DFT results

Crystal & Symmetry & System & Functional & Calculated min. direct gap [eV] & measured \\
\hline
NaMgSb & F-43m, no. 216 & - & WC & 1.140 & - \\
Mg2CdZn3Te6 & P3m1 & - & optB86b-vdW & 1.087 & - \\
YGaF6 & Fm-3m & - & rMGGAC & 7.996 & - \\
delafossite copper aluminum oxide & R-3m, no. 166 & +1% uniaxial strain along [0001] & r2SCAN & 2.883 & - \\
MgB$_{2}$GeO$_{6}$ & R-3, no. 148 & - & HSE06 & 6.752 & - \\
KNaLi$_{2}$Se$_{2}$ & P4mm, no. 99 & - & DD-r2SCANH & 4.074 & - \\
KTlTeSe$_{4}$ & Cm, no. 8 & +2.4% biaxial strain in the (001) plane, other dimensions held & MN12-SX & 1.692 & - \\
zinc-blende gallium nitride & - & - & HSE06 & 3.000 & band gap 3.3 eV (zincblende, low temperature) \\
Ca3Ti2O7 & I4/mmm & - & optB86b-vdW+U & 2.747 & Ca3Ti2O7 (Cmc21): band gap 3.94 eV (single crystal, 300 K, optical absorption) \\
tetragonal scheelite bismuth vanadate & - & - & HSE06 & 3.371 & - \\
4H-SiC & P63mc & - & HSE06 & 4.405 & SiC (3C, F-43m): smallest direct gap 6.0 eV (298 K) \\
In$_{3}$Al$_{3}$Sb$_{2}$As$_{4}$ & P3m1, no. 156 & at 3 GPa & HSE06 & 1.089 & - \\